Q: What does HSE06 give for MnPaReO6 in P-31c, No. 163?
A: The theoretical band gap is 1.50 eV.

Q: What does HSE06 give for Li2MgIrO4 in P2/m?
A: The theoretical band gap is 1.10 eV.

Task: estimate the r2SCAN+rVV10 result for La2CuTe in Cmcm, No. 63.
Answer: theoretical band gap 0.00 eV

Task: estimate the HSE06 result for samarium oxysulfide in P-3m1, No. 164 (remark: 4f levels left out).
Answer: theoretical band gap 3.98 eV

Task: estimate the HSE06 result for Li2CaCu2As2 in R-3m, No. 166.
Answer: theoretical band gap 0.00 eV

Q: What does HSE06 give for Ti2IBrCl2 in Pmn2_1, No. 31?
A: The theoretical band gap is 2.58 eV.

Task: estimate the HSE06 result for KBaPuO4 in I4mm.
Answer: theoretical band gap 2.73 eV

Task: estimate the HSE06 result for C26H34Br4Ru2 in P-1, No. 2.
Answer: theoretical band gap 3.40 eV

Q: What does HSE06 give for gamma-germanium monoselenide?
A: The theoretical band gap is 0.22 eV.
In the lab, GeSe (P63mc) shows an optical gap of 0.5 eV (nanostructure, doped, 295 K, synchrotron FTIR absorbance).

Task: estimate the HSE06 result for Pb4Ti3TeO13 in R3m, No. 160.
Answer: theoretical band gap 2.40 eV

Task: estimate the HSE06 result for CsZn5Cl11 in C2/m, No. 12.
Answer: theoretical band gap 5.30 eV

Q: What does HSE06 give for Ba3Cr2S6 in R-3c, No. 167?
A: The theoretical band gap is 2.11 eV.

Q: What does r2SCAN+U+rVV10 give for RbMgMoCl6 in P312, No. 149?
A: The theoretical band gap is 3.87 eV.

Q: What does HSE06 give for CsK2BO3 in Pmmn, No. 59?
A: The theoretical band gap is 4.45 eV.

Task: estimate the r2SCAN result for YPt4Ga2 in P42/mnm.
Answer: theoretical band gap 0.00 eV

Q: What does r2SCAN+U give for FeAl2F9 in P-3m1?
A: The theoretical band gap is 4.24 eV.

Q: What does HSE06 give for caesium antimony iodide in P6_3/mmc, No. 194?
A: The theoretical band gap is 2.08 eV.
Experimentally, Cs3Sb2I9 (layered perovskite, P-3m1) has a band gap of 2.05 eV.

Task: estimate the HSE06 result for Cr2OSe in P21/m.
Answer: theoretical band gap 1.81 eV

Task: estimate the r2SCAN+rVV10 result for Cs3AcPu2Te6 in C2/m, No. 12.
Answer: theoretical band gap 0.94 eV

Task: estimate the HSE06 result for Tl3Ge2Br2Cl5 in I4/mmm, No. 139.
Answer: theoretical band gap 1.72 eV

Q: What does r2SCAN give for Mg2SbS in R-3m, No. 166?
A: The theoretical band gap is 0.00 eV.

Task: estimate the HSE06 result for Ca3As2F in C2/c, No. 15.
Answer: theoretical band gap 1.44 eV

Task: estimate the HSE06 result for ordered W0.5Mo0.5Te2 in Cm, No. 8.
Answer: theoretical band gap 0.00 eV

Task: estimate the r2SCAN+rVV10 result for K3YAc2Te6 in C2/m, No. 12.
Answer: theoretical band gap 1.98 eV

Q: What does HSE06 give for CaGa2As2 in R-3m, No. 166?
A: The theoretical band gap is 0.40 eV.

Q: What does HSE06 give for Na3NdEr2Se6 in C2/m, No. 12 (remark: 4f levels left out)?
A: The theoretical band gap is 2.60 eV.

Q: What does r2SCAN give for Sc3Hf4 in P6_3/m, No. 176?
A: The theoretical band gap is 0.00 eV.

Q: What does HSE06 give for In2TeSe4 in I4/m, No. 87?
A: The theoretical band gap is 2.05 eV.

Task: estimate the HSE06 result for KNaTeCl6 in P312, No. 149.
Answer: theoretical band gap 3.82 eV

Q: What does r2SCAN+rVV10 give for SnTe2 in Ibam?
A: The theoretical band gap is 0.14 eV.

Q: What does HSE06 give for BPSe4 in I-4, No. 82?
A: The theoretical band gap is 2.00 eV.

Q: What does r2SCAN give for Zr4Zn2S in C2/m, No. 12?
A: The theoretical band gap is 0.00 eV.